Q: What does DFT-LDA give for ordered KI0.5Br0.5 (P4/mmm) (remark: doubtful)?
A: The directional harmonic mean hole mass ⟨1/mh*⟩⁻¹ is 0.894 m_e.

Task: estimate the PBEsol+D3 result for ordered Mg0.25Zn0.75O (P3m1) (biaxially strained by +0.8% in the (0001) plane).
Answer: electron effective mass m* 0.21 m_e

Task: estimate the DFT-LDA result for ordered TaAs0.5P0.5 (Imm2) (biaxially strained by -0.75% in the (001) plane).
Answer: density of states within about 0.2 eV of the Fermi energy 0.141 states/eV per atom

Task: estimate the PBEsol+D3 result for In2SeS (P63mc).
Answer: formation energy -0.6 eV/atom

Measurements on Pb0.5Sr0.5TiO3 (alloy) find an optical gap of 3.55 eV (film).
Q: What does GGA-PBEsol give for PbSrTi2O6 (Amm2) (fixed BaSrTi2O6 cell)?
A: The calculated bandgap energy is 2.2 eV.

Task: estimate the GGA-PBE result for Ba2AlTaSe6 (P4/mmm) (at 1 GPa).
Answer: density of states within about 0.2 eV of the Fermi energy 0.217 states/eV per atom

Q: What does GGA-PBE give for Li2SbNbO6 (R-3) (ε_[0001] = -0.75%, uniaxial)?
A: The volume is 11 Å³/atom.

As measured, PbS0.5Se0.5 (alloy, Fm-3m) has a band gap of 0.33 eV (300 K).
Q: What does HSE06 hybrid DFT give for ordered PbS0.5Se0.5 (R-3m)?
A: The calculated bandgap energy is 0.7 eV.

Q: What does r2SCAN meta-GGA give for Bi2FeAlO6 (R3) ((0001) biaxial strain, ε∥ = +3%, ε⊥ = 0) (remark: not the ground state)?
A: The mean nearest-neighbour distance is 1.997 Å, the d_min(Al–first shell) is 1.900 Å and the distance from Al to its farthest first-shell neighbor is 2.031 Å.

Q: What does PBE0 give for ordered Hf0.5Zr0.5O2 (P-4m2) (biaxially strained by +0.5% in the (110) plane)?
A: The calculated bandgap energy is 6.7 eV.

Task: estimate the r2SCAN+rVV10 result for KNaFe4As4 (Cmmm) (spins alternating (001) planes).
Answer: density of states within about 0.2 eV of the Fermi energy 0.534 states/eV per atom, spin polarisation near the Fermi level -5.58 % and maximum local spin moment 2.768 μ_B

Task: estimate the PW91 result for LaLuO3 (P3m1) (biaxially strained by +1.5% in the (0001) plane).
Answer: E(ε) − E(0) 4.979 meV per atom and mean in-plane stress σ∥ (positive = tensile) 3.658 GPa

Task: estimate the DFT-LDA result for fluorite TiO2 (Fm-3m).
Answer: energy difference ΔE relative to the anatase polymorph 211.2 meV per atom

Task: estimate the Stillinger-Weber (force field) result for Cd5ZnS5Se (P2) (+1.5% uniaxial strain along [001]).
Answer: E(ε) − E(0) 1.460 meV per atom and σ (uniaxial, tension positive) 1.283 GPa

Q: What does HSE06@PBE give for ordered Mg0.25Cd0.75Te (P3m1)?
A: The calculated bandgap energy is 1.6 eV.

Task: estimate the PBE+D3(BJ) result for In3Ga5TeSe7 (Cm) (+1.6% biaxial strain in the (100) plane).
Answer: distance from Te to its farthest first-shell neighbor 2.808 Å and strain component in the direction normal to (100) -1.003 %

Task: estimate the GGA-PBE result for W6MoN7 (Cm) (ε_[010] = -0.5%, uniaxial).
Answer: distance from N to its farthest first-shell neighbor 2.244 Å and average Poisson strain 0.124 %

In experiments on MgZnO2 (alloy, P63mc), the band gap is 4.5 eV (film).
Task: estimate the vdW-DF-C09 result for MgZnO2 (P3m1) (-1.5% uniaxial strain along [0001]).
Answer: calculated direct band gap 1.859 eV

Q: What does revPBE give for Na2Cd3Te4 (P-43m)?
A: The formation energy is -0.6 eV/atom.

Task: estimate the GGA-PBEsol result for TaIrO4 (Pmn21).
Answer: density of states within about 0.4 eV of the Fermi energy 0.352 states/eV per atom

Q: What does MACE-MPA-0 (machine-learned potential) give for MgAl2N2 (R-3m)?
A: The lowest optical-branch frequency at the BZ center (negative for an imaginary mode) is 146.5 1/cm.

Task: estimate the optB88-vdW result for Ge2BiAsTe5 (P3m1).
Answer: formation energy -0.1 eV/atom

Q: What does MS2 give for ordered Ga0.5Al0.5Sb (Pmc21)?
A: The directional harmonic mean hole mass ⟨1/mh*⟩⁻¹ is 0.148 m_e.

Task: estimate the rSCAN result for ordered Ba0.75Ca0.25MnO3 (P-3m1) (remark: not the ground state).
Answer: maximum local spin moment 2.707 μ_B

Task: estimate the GGA-PBEsol result for ordered AlAs0.5Sb0.5 (P3m1) (biaxially strained by +1% in the (0001) plane).
Answer: E(ε) − E(0) 2.060 meV per atom and mean in-plane stress σ∥ (positive = tensile) 1.287 GPa

Q: What does r2SCAN meta-GGA give for α-SnCN2H5I3 (Amm2) (ε_[010] = +1.5%, uniaxial)?
A: The distance from Sn to its farthest first-shell neighbor is 3.898 Å and the average Poisson strain is 0.393 %.

Task: estimate the GGA-PBE result for Rb2SrSnBr6 (P21/c).
Answer: average Sn-site bond length (6 nearest neighbors) 3.006 Å

Q: What does GGA-PBE give for GeSb2S2Te2 (Imm2)?
A: The volume is 32 Å³/atom.

Q: What does AM05 give for ordered Mg0.5Cd0.5 (Pm-3m)?
A: The calculated bandgap energy is 0.0 eV.

Task: estimate the SevenNet-0 (machine-learned potential) result for InScO3 (R-3c).
Answer: volume 13 Å³/atom

Task: estimate the GGA-PBEsol result for Ni4O5 (Cmcm).
Answer: formation energy -0.8 eV/atom

Task: estimate the GGA-PBEsol result for a sheet of RuFeCSe.
Answer: work function Φ 4.7 eV